zinc-blende GaAs(110) slab, 10.1 Å thin film
functional: PBE+D3(BJ)
ionisation energy: 4.87 eV
expt.: ionisation energy 5.56 eV ((110) face)

tetragonal O6 Sn1 Sr2 Ti1(100) slab in #87, 5.6 Å thin film
functional: PBE0
ionisation energy: 6.85 eV

tetragonal ordered Mg0.5Cd0.25Zn0.25O(110) slab in #99, 6.6 Å thin film
functional: PBE
calculated smallest direct gap: 2.027 eV

Cl6 Ga1 Ti1, Cl_Ga⁰ in a sheet, 32-atom cell, chemical potentials of the pure elements
functional: PBE
formation enthalpy: 2.91 eV

monoclinic Li1 Ni1 O2(100) slab in #12, 9.6 Å thin film
functional: PBE
net spin moment: 0.26 μB per atom

HfTi3O8 in Cmmm, neutral Ti vacancy (site 2 of 2), 24-atom cell
functional: PBEsol
average displacement of first-nearest-neighbor atoms away from the defect site: 0.117 Å
maximum host-atom displacement: 0.151 Å

trigonal ordered Ge0.25Si0.75 in #156, V_Si⁰ (next to 1 Ge and 3 Si), 72-site supercell, μ_Si at the Si-rich limit
functional: PBEsol
remark: doubtful
formation enthalpy: 2.87 eV

InGaAlN3 in P3m1, neutral In-on-Ga antisite, under -1.5% of biaxial strain in the (0001) plane (on the ordered crystal's own axes), 24-atom cell
functional: PBE
average displacement of first-nearest-neighbor atoms away from the defect site: 0.139 Å
maximum host-atom displacement: 0.165 Å

trigonal Ga3 Pt2(0001) slab in #164, 15.8 Å thin film
functional: PBEsol
electron work function: 4.46 eV

monoclinic Ge1 S1 Se1 in #5, Se_S⁰, 36-atom cell, chemical potentials of the pure elements
functional: PBEsol
formation enthalpy: 0.19 eV

zinc-blende AlP, V_P⁰, 54-atom host supercell
functional: revPBE
remark: doubtful: the moment doesn't fit the electron count, so bands are partly filled on this k-mesh
total spin magnetic moment of the cell: 0.747 Bohr magnetons
maximum local spin moment: 0.031 Bohr magnetons

Ag in Fm-3m
functional: PW91
calculated band gap Eg: 0.00 eV
expt.: band gap 0 eV (a metal, no gap)

trigonal ordered ZnSe0.5Te0.5(11-20) slab in #156, 10.3 Å thin film
functional: LDA
calculated smallest direct gap: 1.599 eV
expt.: bulk ZnSe0.5Te0.5 (alloy, F-43m): band gap 2.3 eV

hexagonal ordered Ge1.5Sn1.5N4 in #174
functional: PBE
density: 5.531 g/cc
mean distance to the closest neighbouring atom: 1.915 Å
a-axis lattice constant: 8.515 Å
c lattice constant: 3.280 Å
mean bond length at the Sn site for 4-fold coordination: 2.044 Å

triclinic ordered Ta0.25Nb0.75P in #1, Hf_Nb (site 1 of 3), 1 in every 9 substituted
functional: PBE
calculated energy of the lowest unoccupied state relative to the highest occupied state: 0.000 eV

trigonal Ba2 Ca1 O9 Ta3 in #164
functional: PBEsol
formation energy: -2.95 eV atom⁻¹

Ge1 Te1, slab cut parallel to the (11-20) plane, thickness of about 13 Å, with substitution of the outermost Ge by Sn
functional: PBE
electron affinity χ: 3.90 eV

gamma-Ge3N4 in Fd-3m, C substituting for N, 1 in 16
functional: HSE06
calculated max. energy gap near EF: 1.624 eV
calculated energy of the lowest unoccupied state relative to the highest occupied state: 0.000 eV
total spin magnetic moment of the cell: 1 Bohr magnetons
maximum local spin moment: 0.304 Bohr magnetons

trigonal ordered GaAs0.5Sb0.5 in #156, S_As, 25% S doping
functional: r2SCAN
a-axis lattice constant: 4.199 Å
c lattice constant: 6.798 Å
mean distance between the dopant and its 4 nearest neighbours: 2.524 Å
per-atom volume change ΔV/V0: 0.568 %

rhombohedral In2 Te3 in #166
functional: PBE+D3(BJ)
electronic density of states near the Fermi level (within about 0.2 eV): 0.264 states/eV per atom

monoclinic ordered ZnS0.6Se0.4 in #8, I_S (site 2 of 3), 1 in every 9 substituted
functional: r2SCAN
remark: doubtful: it includes the strain energy of another functional's geometry
substitution energy: 2.75 eV

rhombohedral Bi1 F4 Na1 in #166
functional: PBEsol+D3(BJ)
elastic stiffness constant C33: 55.77 GPa
elastic stiffness constant C44: 24.32 GPa

trigonal Cd1 S3 Si1 in #156, freestanding sheet, 1-layer slab
functional: LDA
Fermi-level density of states: 0.314 states/eV per atom

cubic Lu1 N1 in #225
functional: WC
remark: doubtful
longitudinal sound speed in the polycrystalline material: 5.507 km/s
transverse wave speed cT in a polycrystalline solid: 3.484 km/s
Debye temperature (elastic): 484.3 K

rhombohedral ordered In0.25Ga0.75As0.5Sb0.5 in #160
functional: PBE
electronic density of states near the Fermi level (within about 0.4 eV): 0.051 states/eV per atom

monoclinic ordered MoS0.5Se0.5Te in #8, V_Te⁰ (site 4 of 4), 24-atom host supercell
functional: rVV10
remark: doubtful
total spin magnetic moment of the cell: 0.124 Bohr magnetons
maximum local spin moment: 0.071 Bohr magnetons

monoclinic Bi1 Ge2 Sb3 Te8 in #6
functional: HSE06@PBE
remark: doubtful: the step to a band edge, which was taken from another method's bands, may not hold here
calculated smallest direct gap: 0.492 eV

AuCuSb in Pmm2, (010) surface, 14.7 Å film
functional: WC
remark: doubtful: it includes the strain energy of another functional's geometry
surface energy σ: 0.93 J/m^2

monoclinic ordered Ge0.5Si0.5O2(010) slab in #14, 8.6 Å thin film
functional: PBEsol
mean distance to the closest neighbouring atom: 1.763 Å
vertical distance between the film's topmost and bottommost nuclei: 8.354 Å
shortest interatomic distance d_min: 1.705 Å

hexagonal Fe1 Ni1 Pt3 Y1 in #187
functional: PBEsol
density: 13.47 g/cc
mean distance to the closest neighbouring atom: 2.613 Å
a-axis lattice constant: 5.272 Å
c lattice constant: 4.038 Å
mean bond length at the Ni site for 6-fold coordination: 2.525 Å
mean bond length at the Pt site for 6-fold coordination: 2.561 Å

AlGaO3 in R-3, (0001) surface, 8.8 Å film
functional: PBEsol
surface energy σ: 1.12 J/m^2

Sn5Ge in P1, Al substituting for Sn (site 8 of 10), 1 in 20
functional: MACE-MPA-0 (machine-learned potential)
substitution energy: 0.22 eV